DFT results

La$_{2}$V$_{3}$O$_{9}$ (#123); r2SCAN; magnetic moment per atom 0.05 μ_B/atom
ordered GeSe$_{0.5}$S$_{0.5}$ (#11); r2SCAN; calculated energy gap 0.11 eV [observed: GeSe0.5S0.5 (alloy, Pnma): band gap = 1.28 eV (optical absorption)]
FeSiN$_{2}$ (#33); r2SCAN; enthalpy of formation -0.73 eV/atom
bismuth tellurobromide (#62); r²SCAN+D4; volume 34.2 Å³/atom
NaCuMnS$_{2}$ (#11); r2SCAN; largest local moment 3.96 μ_B; magnetization 0.00 T; min(E$_{non}$-FM) − E$_{FM}$ -225 meV per magnetic atom
Sc$_{3}$SeI$_{7}$ (#156); r2SCAN; high-frequency dielectric constant ε$_{∞}$ (r2SCAN) 5.25
Ba$_{2}$LaInSe$_{5}$ (#36), gap: HSE06, wavelength: 589, thickness: 500; r²SCAN+rVV10 with independent particles and HSE06's gap, at 589 nm; refractive index at a wavelength of 589 nm 2.76; birefringence at 589 nm 0.159
ZrCoAs (#160); r2SCAN; magnetic moment per atom 0.00 μ_B/atom
NaCuZnTe$_{2}$ (#119); r2SCAN; enthalpy of formation -0.50 eV/atom
sodium orthoborate (#2); r2SCAN; magnetic moment per atom 0.00 μ_B/atom
Hg4OF2 (Fdd2); r²SCAN with spin-orbit coupling; valley splitting at the valence band maximum (r2SCAN) 0.000 meV
double perovskite La$_{2}$CoFeO$_{6}$ (#148); PBE; volume 11.6 Å³/atom
TaRbS₃ (Pnma); HSE06; calculated energy gap 1.52 eV
Cs$_{2}$Se$_{3}$ (#36); r²SCAN+rVV10; enthalpy of formation -1.01 eV/atom
MgBeH$_{4}$ (#82); r2SCAN; volumetric mass density 0.94 g/cm³; E$_{hull}$ (compound itself excluded from the hull) 35 meV atom⁻¹; atomisation energy per atom 2.62 eV/atom
Cs2NaAs7 (P21); r²SCAN+rVV10; magnetic moment per atom 0.00 μ_B/atom
Li$_{3}$NdSb$_{2}$ (#164); r2SCAN (remark: 4f moments left out); magnetic moment per atom 0.00 μ_B/atom
Fe2GeO4 (Fd-3m); r²SCAN+U; current spin polarization P (maximized over direction) 0.0 %; largest altermagnetic band splitting 0.00 eV; average altermagnetic spin splitting 0.000 eV; E(lowest non-altermagnetic order) − E(lowest altermagnetic order) -5.9 meV per magnetic atom
SbB$_{3}$S$_{6}$ (#9); r2SCAN; volumetric mass density 2.00 g/cm³; E$_{hull}$ (compound itself excluded from the hull) 11 meV atom⁻¹; atomisation energy per atom 4.33 eV/atom
RbCoVO$_{4}$ (#173); r²SCAN+U; volume 17.3 Å³/atom
Li$_{4}$SbO$_{5}$ (#2); a learned potential, on a structure that the potential relaxed and DFT didn't; V$_{MLIP}$ (MLIP-relaxed geometry, not DFT-relaxed) 9.81 Å³/atom; E$_{f}$ (MLIP energy and geometry, not DFT-relaxed) -1.969 eV/atom; energy relative to competing phases from a machine-learning potential, on a geometry optimized with the potential but not with DFT 62 meV atom⁻¹
PdPtCuZn (#139); r²SCAN+rVV10; magnetic moment per atom 0.00 μ_B/atom
Heusler LuPd2In (Fm-3m); PBE; bulk modulus B$_{0}$ 110 GPa
W$_{3}$SbS$_{4}$Br (#157); PBE; volume 24.9 Å³/atom